Calculated properties

* CsCl-type GaRu, under biaxial strain of +0.75% in the (001) plane: HSEsol average DOS within approximately ±0.2 eV of the Fermi level 0.534 states/eV per atom, ⟨vF⟩ 8.340 10⁵ m/s
* tetragonal Mn5WHf4 in P4/mmm, No. 123: DFT-LDA average DOS within approximately ±0.2 eV of the Fermi level 0.996 states/eV per atom, highest spin magnetic moment among all atomic sites 0.001 μ_B
* monoclinic In3Pd3Ni4 in P2/m, No. 10: DFT (PBEsol) average DOS within approximately ±0.2 eV of the Fermi level 0.785 states/eV per atom, Voigt–Reuss–Hill shear modulus 35.18 GPa, modulus of elasticity (Hill average) 97.31 GPa, Poisson's ratio from the Hill-averaged bulk and shear moduli 0.383, polycrystalline longitudinal sound velocity 4.401 km s⁻¹, transverse elastic wave velocity in the polycrystal 1.916 km s⁻¹
* orthorhombic HfLu3N4 in Cmmm, No. 65: HSE06 hybrid DFT average DOS within approximately ±0.2 eV of the Fermi level 0.108 states/eV per atom
* cubic Cu3AsSe4 in P-43m, No. 215, -3% [001] uniaxial strain, lateral dimensions fixed: vdW-DF-C09 average DOS within approximately ±0.2 eV of the Fermi level 0.447 states/eV per atom, ΔE vs. the undeformed cell 5.266 meV atom⁻¹, uniaxial tensile stress (negative in compression) -2.695 GPa
* LaFeCN in P4/nmm, at 10 GPa: r2SCAN meta-GGA average DOS within approximately ±0.2 eV of the Fermi level 0.366 states/eV per atom
* orthorhombic InNi2 in Cmcm, No. 63: HSE06 hybrid DFT average DOS within approximately ±0.2 eV of the Fermi level 0.362 states/eV per atom
* Ti3Cu4 in I4/mmm, -2.4% biaxial strain in the (001) plane: OFR2 average DOS within approximately ±0.2 eV of the Fermi level 0.446 states/eV per atom, spin polarization around the Fermi energy 0.58 %, highest spin magnetic moment among all atomic sites 0.383 μ_B; vs experimental value: unstrained Ti3Cu4 (I4/mmm): ordered moment 0.17 μB (single crystal, for Ti, 5 K, single-crystal neutron diffraction)
* A15 PdV3, +3.38% shear deformation between [001] and [110]: HSE06 hybrid DFT average DOS within approximately ±0.2 eV of the Fermi level 1.118 states/eV per atom, ΔE vs. the undeformed cell 3.701 meV atom⁻¹, shear stress σs 2.598 GPa
* Ta3Pt5 in Cmmm: LDA (VWN) average DOS within approximately ±0.2 eV of the Fermi level 0.689 states/eV per atom
* orthorhombic NiVSi3 in Cmmm, No. 65: r2SCAN+rVV10 average DOS within approximately ±0.2 eV of the Fermi level 0.387 states/eV per atom, spin polarization around the Fermi energy 34.93 %, highest spin magnetic moment among all atomic sites 2.008 μ_B
* monoclinic ordered Zr0.5Ti0.5Te2 in P2/m, No. 10, +2.4% biaxial strain in (100), no Poisson relaxation: r2SCAN+rVV10 (remark: doubtful: the average over energy may be far from the value at the Fermi level itself, and can even change the other way) average DOS within approximately ±0.2 eV of the Fermi level 0.323 states/eV per atom
* tetragonal Co2CrGe in P4/mmm, No. 123, under biaxial strain of +0.8% in the (110) plane: OFR2 average DOS within approximately ±0.2 eV of the Fermi level 0.422 states/eV per atom, ⟨vF⟩ 2.728 10⁵ m/s, spin polarization around the Fermi energy 96.03 %, highest spin magnetic moment among all atomic sites 2.198 μ_B
* orthorhombic GaRu2La in Cmcm, No. 63, in the unit cell of LaRu2Si: vdW-DF-cx average DOS within approximately ±0.2 eV of the Fermi level 0.722 states/eV per atom
* trigonal ordered Hf0.5Ti0.5Br3 in P-31m, No. 162, +4.5% biaxial strain in (11-20), no Poisson relaxation: rev-vdW-DF2 average DOS within approximately ±0.2 eV of the Fermi level 0.809 states/eV per atom, spin polarization around the Fermi energy 83.59 %, ⟨σ∥⟩ (tension positive) 1.790 GPa
* tetragonal CuO in P42/mmc, No. 131, +3% shear deformation between [001] and [100]: LAK average DOS within approximately ±0.2 eV of the Fermi level 0.539 states/eV per atom, ⟨vF⟩ 3.026 10⁵ m/s